Calculated properties

Formula & Space group & Case & observed & Method & Remark & Mean atomic volume [Å³/atom] \\
\hline
LaCuAl & P-6m2 & - & - & rev-vdW-DF2 & - & 22.4 \\
Fe5PtCoNi3 & P4mm & -0.8% biaxial strain in the (001) plane & - & PBEsol & - & 11.3 \\
intermetallic Ta$_4$Rh & I4/m, #87 & under biaxial strain of +3% in the (001) plane & - & PET-MAD-S 1.6 (machine-learned potential) & - & 17.5 \\
4Ha-tantalum diselenide & - & under biaxial strain of +1.5% in the (0001) plane & unstrained TaSe2 (P63/mmc): volume = 21.75 Å³/atom (diffraction) & r²SCAN+D3(BJ) & - & 22.6 \\
Ti$_3$Te$_4$ (titanium telluride) & R$\bar{3}$, #148 & under biaxial strain of +2% in the (0001) plane & - & r²SCAN+D3(BJ)-ATM & - & 28.4 \\
ordered SrIn$_{0.5}$Ga$_{1.5}$Ag$_2$ & P$\bar{4}$m2, #115 & - & - & PBEsol & - & 22.0 \\
half-Heusler TiPtSn & F-43m & - & volume = 19.48 Å³/atom (diffraction) & r2SCAN & - & 19.7 \\
ordered Sn$_{0.5}$Si$_{3.5}$C & Cm, #8 & under biaxial strain of -0.8% in the (001) plane & - & MACE-MPA-0 (machine-learned potential) & - & 17.1 \\
rhombohedral Ba$_2$BiO$_6$Ta & - & uniaxial strain ε = -2.4% along [11$\bar{2}$0] & - & PET-OMat-S (machine-learned potential) & doubtful: the cells may differ in a second way, such as a distortion that only some of them made, so their differences needn't come from the stated change & 16.1 \\
TlLuTe$_2$ (thallium lutetium telluride) & P6$_3$/mmc, #194 & - & - & HSE06 & - & 34.0 \\
ClGaN & C2/m, #12 & - & - & LDA & - & 21.5 \\
Y$_2$Cr$_2$C$_3$ (yttrium chromium carbide) & C2/m, #12 & - & - & HSE06 & - & 13.1 \\
ZrNbCoSi$_2$ (zirconium niobium cobalt silicide) & I$\bar{4}$m2, #119 & - & - & r2SCAN & - & 15.9 \\
CGe$_3$Si$_2$ & P3m1, #156 & uniaxial strain ε = +3% along [0001] & - & GFN1-xTB (tight binding) & - & 20.1 \\
L12 Co$_3$Ta & - & uniaxial strain ε = -3% along [111] & unstrained Co3Ta (Pm-3m): volume = 12.36 Å³/atom (diffraction) & EAM (force field) & - & 12.2 \\
Fe$_2$ZnSi (iron zinc silicide) & P4/mmm, #123 & uniaxial strain ε = +1.5% along [001] & - & PBEsol & - & 11.0 \\
TiRuRhB (titanium ruthenium rhodium boride) & F$\bar{4}$3m, #216 & - & - & MS1 & - & 12.1 \\
intermetallic Cd$_2$LaRh & Cmcm, #63 & uniaxial strain ε = +3% along [010] & - & PET-OMAD-S (machine-learned potential) & doubtful: it relaxed to a cell whose proportions differ from the given one's by over 8% & 22.0 \\
intermetallic Ti$_7$Co & Im$\bar{3}$m, #229 & - & - & r2SCAN & - & 15.9 \\
RbAuC2 & P4/mmm & - & - & LDA & - & 24.2 \\
orthorhombic CsPbBr3 & Pnma & - & volume = 39.83 Å³/atom (diffraction) & r2SCAN & - & 38.5 \\
CaPt2AlSn & P4/nmm & - & - & PBEsol & - & 19.9 \\
C$_8$H$_4$F$_2$O$_2$ & C2/c, #15 & - & - & LDA & doubtful: it relaxed to a cell whose proportions differ from the given one's by over 8% & 10.2 \\
Lu3Al7 & Cmmm & - & - & PBEsol & - & 19.0 \\
Ru6Pt6CuNi3 & Fmm2 & - & - & PBEsol & - & 13.4 \\
NpAu$_2$Si$_2$ (neptunium gold silicide) & I4/mmm, #139 & - & volume = 18.44 Å³/atom (diffraction) & OFR2 & - & 18.2 \\
S$_6$Se$_4$Sn$_3$Ta$_2$ & P3m1, #156 & external pressure of 0.5 GPa & - & rev-vdW-DF2 & - & 22.3 \\
Al$_3$SSe$_2$ & P3m1, #156 & external pressure of 3 GPa & - & HSE06+D3(BJ) & - & 21.2 \\
LiZnInSe$_3$ (lithium zinc indium selenide) & Cm, #8 & - & - & PBEsol & - & 24.6 \\
intermetallic BaIrGa$_2$ & R$\bar{3}$m, #166 & - & - & r2SCAN & - & 23.7 \\
Hf$_4$MoSi$_3$ (hafnium molybdenum silicide) & I4/mcm, #140 & - & - & PBEsol & - & 16.9 \\
Y$_3$Cu$_4$Ge$_4$ (yttrium copper germanide) & Immm, #71 & uniaxial strain ε = +1.5% along [001] & - & PET-OMat-S (machine-learned potential) & - & 17.9 \\